How well do first-principles methods describe argyrodite-type Ag7AsS6?

Density: measured: 5.96 g/cm³ (billingsleyite) | calculated: r²SCAN 5.85 g/cm³
Volume: measured: 20.52 Å³/atom (diffraction) | calculated: PBE0 21.21 Å³/atom; r²SCAN+rVV10 20.2 Å³/atom; PBEsol 19.76 Å³/atom; vdW-DF3-opt2 20.39 Å³/atom; revPBE+D3 19.42 Å³/atom; r²SCAN 20.73 Å³/atom; HSE06 20.74 Å³/atom; PBE 21.43 Å³/atom; revPBE 22.55 Å³/atom; BEEF-vdW 22.26 Å³/atom; rVV10 21.46 Å³/atom; LDA 18.99 Å³/atom; revTPSS 20.05 Å³/atom; RPBE 23.14 Å³/atom
Lattice constant a: measured: 10.475 Å (diffraction) | calculated: r²SCAN 10.51 Å; PBEsol 10.34 Å; PBE0 10.59 Å; r²SCAN-L 10.56 Å; OFR2 10.41 Å; rev-vdW-DF2 10.48 Å; rVV10 10.63 Å; HSE06 10.51 Å; PBE 10.63 Å; revPBE 10.81 Å; AM05 10.39 Å; optB86b-vdW 10.45 Å; r²SCAN0 10.53 Å; LDA 10.21 Å
Formation energy: measured: -201 kJ/mol, or -0.149 eV per atom (formation enthalpy, by electromotive force measurements); -201.9 kJ/mol, or -0.1495 eV/atom (formation enthalpy, powder, 298 K, EMF with solid electrolyte) | calculated: vdW-DF-cx -0.066 eV/atom; PBE0 -0.173 eV/atom; PBE -0.075 eV/atom; HSE06 -0.163 eV/atom; revPBE+D3 -0.056 eV/atom; r²SCAN-L -0.142 eV/atom; LDA -0.066 eV/atom; optB86b-vdW -0.074 eV/atom; HSEsol -0.158 eV/atom; r²SCAN -0.151 eV/atom; revTPSS 0.008 eV/atom; r²SCANh -0.183 eV/atom; PBEsol -0.07 eV/atom; RPBE -0.05 eV/atom